AgAl3, (100) film, ~10 Å thick ({111} of the parent cubic lattice), outermost Al replaced by In by DFT (PBE) → vacuum work function 3.9 eV
VPBr [P3m1], sheet, 1 layer by DFT-LDA (remark: doubtful) → vacuum work function 5.2 eV
rhombohedral CdS3Sn [R3m], sheet, 3-layer by PBE+D3(BJ) (remark: doubtful) → vacuum work function 6.7 eV
(001)-oriented bcc elemental iron surface, 5.7 Å thick by DFT (PBE) → vacuum work function 4.0 eV [lab value: work function = 4.4 eV ((001) face, approximate value)]
(110)-oriented rocksalt chromium mononitride surface, 4.3 Å thick by DFT (PBEsol) (remark: not the ground state) → vacuum work function 4.6 eV
FeSi-type RuSi [P213], (001) surface, 9.5 Å film by hybrid DFT (HSE06) → vacuum work function 4.8 eV
cubic sulphur (S) [Pm-3m], (001)-oriented surface, 15.2 Å thick by DFT (PBEsol) (remark: doubtful: the cells may differ in a second way, such as a distortion that only some of them made, so their differences needn't come from the stated change) → vacuum work function 5.3 eV [lab value: S (Fddd): work function = 5.4 eV]
α-Ti [P63/mmc], (0001) surface, 9.2 Å film by DFT (r2SCAN) → vacuum work function 4.6 eV [lab value: work function = 4.6 eV ((0001) face)]
CrB4 [Pnnm], (010) surface, 8.2 Å film by DFT (r2SCAN) → vacuum work function 6.0 eV
rhombohedral BFO (BiFeO3) [R3c], (11-20)-oriented surface, 5.5 Å thick by DFT (PBEsol) (remark: not the ground state) → vacuum work function 4.0 eV [lab value: BiFeO3 (R3c): work function = 4.8 eV]
FeB-type TiSi [Pnma], (001) surface, 5.0 Å film by DFT (PBE) → vacuum work function 4.3 eV
vanadium(IV) oxide (VO2), (100) film, approximately 11 Å thick by DFT (r2SCAN) → vacuum work function 6.0 eV